DFT results

Q: What does the RPA on formation and cohesion (on PBEsol's orbitals) give for La2Pt2Sb (space group Cmmm)?
A: The formation energy from exact exchange plus RPA correlation (EXX+RPA) is -1.14 eV atom⁻¹.

Task: estimate the r2SCAN meta-GGA result for lutetium bismuthide (space group P6$_{3}$/mmc, hexagonal).
Answer: E$_{form}$ -0.90 eV atom⁻¹

Q: What does r2SCAN0 give for silica (space group R32, rhombohedral)?
A: The cell volume per atom is 15.8 Å³/atom.
In experiments on SiO2 (P3221), the volume is 13.03 Å³/atom (diffraction).

Task: estimate the r2SCAN meta-GGA result for Cs2BiAlO4 (space group Pmn21).
Answer: calculated density 5.64 g/cc, decomposition energy ΔE$_{d}$ (compound minus competing phases) 112 meV/atom and cohesive energy E$_{c}$ 4.33 eV atom⁻¹

Task: estimate the r2SCAN meta-GGA result for B2 IrSc.
Answer: magnetic moment per atom 0.00 μB/atom

Task: estimate the r2SCAN meta-GGA result for LaO$_{6}$RbTc$_{2}$ (space group P4/mmm, tetragonal).
Answer: magnetic moment per atom 0.00 μB/atom

Q: What does r2SCAN meta-GGA give for Ag$_{4}$O$_{9}$Y$_{4}$ (space group Cm, monoclinic)?
A: The maximum atomic magnetic moment μ$_{max}$ is 0.62 μB, the magnetisation μ$_{0M}$ is 0.00 T and the ferromagnetic stabilization energy relative to the lowest competing magnetic order is -77 meV per magnetic atom.

Task: estimate the r2SCAN meta-GGA result for Hf$_{2}$KLaS$_{6}$ (space group C2/m, monoclinic).
Answer: calculated density 4.02 g/cc, decomposition energy ΔE$_{d}$ (compound minus competing phases) 20 meV/atom and cohesive energy E$_{c}$ 5.47 eV atom⁻¹